Simulation summary

When sodium tantalate (space group No. 161) is calculated with GGA-PBEsol, the formation energy is -2.73 eV/atom. As measured, NaTaO3 (orthorhombic perovskite, Pnma) has a formation enthalpy of -1378 kJ/mol (powder, 298 K, oxide melt solution calorimetry with thermochemical cycle).
We ran PBE+D3(BJ) on Ta₃S₅Te (space group No. 8) and found that its formation energy is -1.02 eV/atom.
When Ru2ZnSi (space group P4/mmm) is calculated with GGA-PBEsol, the formation energy is -0.37 eV/atom.
We ran r2SCAN+D3(BJ) on BaGe₃ (space group No. 194) (remark: doubtful: it includes the strain energy of another functional's geometry) and found that its formation energy is -0.40 eV/atom.
We ran LDA on ZnNi₂O₄ spinel and found that its formation energy is -1.34 eV/atom.
When Fe₃NiO₄ (space group No. 221) is calculated with GGA-PBE, the formation energy is -0.79 eV/atom.
When ordered Sn₀.₇₅Si₀.₂₅O₂ (space group No. 3) is calculated with PBE+D3 (remark: doubtful: it includes the strain energy of another functional's geometry), the formation energy is -1.68 eV/atom.
When a freestanding sheet of GeBi₂Te₄ (space group No. 166) (1L nanosheet) is calculated with rev-vdW-DF2, the formation energy is -0.14 eV/atom.
We ran MACE-MPA-0 (machine-learned potential) on ZrHf₂GeO₈ (space group No. 25) and found that its formation energy is -3.07 eV/atom.
We ran GGA-PBEsol on Cd2HfTiO6 (space group R3) and found that its formation energy is -2.46 eV/atom.
We ran GGA-PBE on scandium aluminate (space group No. 161) and found that its formation energy is -3.21 eV/atom.
We ran LDA on Sc₅AlN₆ (space group No. 157) and found that its formation energy is -2.11 eV/atom.
When Zr₃Pd₄Si₂ (space group No. 189) is calculated with GGA-PBEsol, the formation energy is -0.89 eV/atom.
We ran LDA on ZrCoNiSi₂ (space group No. 119) (remark: doubtful: it includes the strain energy of another functional's geometry) and found that its formation energy is -0.84 eV/atom.
When Pd₅PtGe₃ (space group No. 38) is calculated with PET-OMAD-S (machine-learned potential), the formation energy is -0.55 eV/atom.
When Pt₃Ni₃Ge₂Si (space group No. 6) is calculated with GGA-PBE, the formation energy is -0.39 eV/atom.
We ran GGA-PBEsol on ScCo2Si2 (space group I4/mmm) and found that its formation energy is -0.85 eV/atom.
When InBiF4 (space group P21) is calculated with GGA-PBE, the formation energy is -2.16 eV/atom.
When Pd₂BiSb (space group No. 187) is calculated with WC (remark: doubtful: it includes the strain energy of another functional's geometry), the formation energy is -0.37 eV/atom.
When a freestanding sheet of ordered Sn₀.₇₅Ge₀.₂₅O (space group No. 4) (1L nanosheet) is calculated with revTPSS (remark: doubtful: it includes the strain energy of another functional's geometry), the formation energy is -1.19 eV/atom.
When WGeSi (space group No. 65) is calculated with PET-MAD-S 1.6 (machine-learned potential), the formation energy is -0.06 eV/atom.
We ran r²SCAN on Y₃ScB₈ (space group No. 191) and found that its formation energy is -0.69 eV/atom.
When Ti₄VN₅ (space group No. 71) is calculated with PET-MAD-S 1.6 (machine-learned potential), the formation energy is -1.84 eV/atom.
We ran GGA-PBEsol on BaNi₂As₂ (space group No. 12) and found that its formation energy is -0.68 eV/atom.